Simulation summary

1. Hg3Zn2Te5 (space group Imm2), (100) surface, 4.5 Å film: HSE calculated smallest valence-to-conduction band gap at the same k-point 2.358 eV
2. rubidium indium iodide (RbIn4I5) (space group I4/m, #87), (110) surface, 7.7 Å thick: HISS calculated smallest valence-to-conduction band gap at the same k-point 3.269 eV
3. Si2CGe(100) surface (space group Fmm2, #42), 3.5 Å thick: HSE calculated smallest valence-to-conduction band gap at the same k-point 0.702 eV
4. NaHF2 (space group Pnnm): HSE calculated smallest valence-to-conduction band gap at the same k-point 9.338 eV
5. AcAt3 (space group P6_3/m, #176): GGA-PBEsol calculated smallest valence-to-conduction band gap at the same k-point 2.342 eV
6. TiSn4S8Se2 (space group C2/m, #12): DFT-LDA (remark: doubtful: the gap is so narrow that the bands may be crossed or inverted) calculated smallest valence-to-conduction band gap at the same k-point 0.607 eV
7. strontium gallium oxide (Sr3Ga2O6) (space group I4/mmm, #139): r²SCAN calculated smallest valence-to-conduction band gap at the same k-point 2.481 eV
8. cesium calcium fluoride (Cs2CaF4) (space group I4/mmm, #139): vdW-DF-cx calculated smallest valence-to-conduction band gap at the same k-point 6.395 eV
9. Cd2Zn3STe4(11-20) surface (space group R3m, #160), 6.5 Å thick: HSE calculated smallest valence-to-conduction band gap at the same k-point 2.513 eV
10. ScCuOS(101) surface (space group P4/nmm, #129), 9.9 Å thick: r2SCAN-L calculated smallest valence-to-conduction band gap at the same k-point 1.749 eV
11. mercury phosphide (HgP2) (space group P4_32_12, #96), (001) surface, 9.8 Å thick: HSE calculated smallest valence-to-conduction band gap at the same k-point 2.058 eV
12. copper indium aluminum selenide (Cu2InAlSe4) (space group I-42m, #121), (100) surface, 8.5 Å thick: HSE calculated smallest valence-to-conduction band gap at the same k-point 1.255 eV
13. lead tin selenide (Pb2SnSe3) (space group Cmmm, #65), (100) surface, 9.1 Å thick: r2SCAN+rVV10 calculated smallest valence-to-conduction band gap at the same k-point 0.530 eV; vs experimental value: Pb2SnSe3 (alloy, Fm-3m): band gap 0.1 eV (film, doped, 2 K, infrared Landau-level magneto-spectroscopy)
14. AcOH (space group F-43m, #216): GGA-PBEsol calculated smallest valence-to-conduction band gap at the same k-point 3.700 eV
15. anticotunnite Mg2Si(010) surface, 4.2 Å thick: HSE calculated smallest valence-to-conduction band gap at the same k-point 0.451 eV; vs experimental value: bulk Mg2Si (Fm-3m): smallest direct gap 2.17 eV
16. lanthanum yttrium oxide (LaYO4) (space group Cm, #8), (010) surface, 4.0 Å thick: GGA-PBEsol calculated smallest valence-to-conduction band gap at the same k-point 3.230 eV
17. strontium scandium silver telluride (SrScAgTe3) (space group P2_1/m, #11): MS2 calculated smallest valence-to-conduction band gap at the same k-point 0.653 eV
18. ZnSe (space group R3m), (11-20) surface, 8.0 Å film: GGA-PBEsol calculated smallest valence-to-conduction band gap at the same k-point 2.107 eV; vs experimental value: bulk ZnSe (F-43m): band gap 2.7 eV (bulk)
19. ScAuSnS2Se(010) surface (space group Cmcm, #63), 7.0 Å thick: HSE calculated smallest valence-to-conduction band gap at the same k-point 2.788 eV
20. alpha-SnSe (space group Pnma, #62): HSE calculated smallest valence-to-conduction band gap at the same k-point 1.381 eV; vs experimental value: smallest direct gap 1.07 eV (orthorhombic (GeS-type, Pnma), single crystal, 20 K, photoreflectance)
21. Li4CuNBr2 (space group Immm), (100) surface, 9.1 Å film: HISS+SOC calculated smallest valence-to-conduction band gap at the same k-point 1.244 eV
22. CdClI (space group P21/m): HSE06+D3 calculated smallest valence-to-conduction band gap at the same k-point 3.533 eV
23. MgZnSSe(11-20) surface (space group R3m, #160), 6.0 Å thick: HSE06@PBE calculated smallest valence-to-conduction band gap at the same k-point 3.517 eV
24. lithium gold hydride (LiAuH2) (space group R-3m, #166), (11-20) surface, 7.8 Å thick: rev-vdW-DF2 (remark: doubtful: the k-points may have missed a band edge, or a crossing of bands) calculated smallest valence-to-conduction band gap at the same k-point 1.595 eV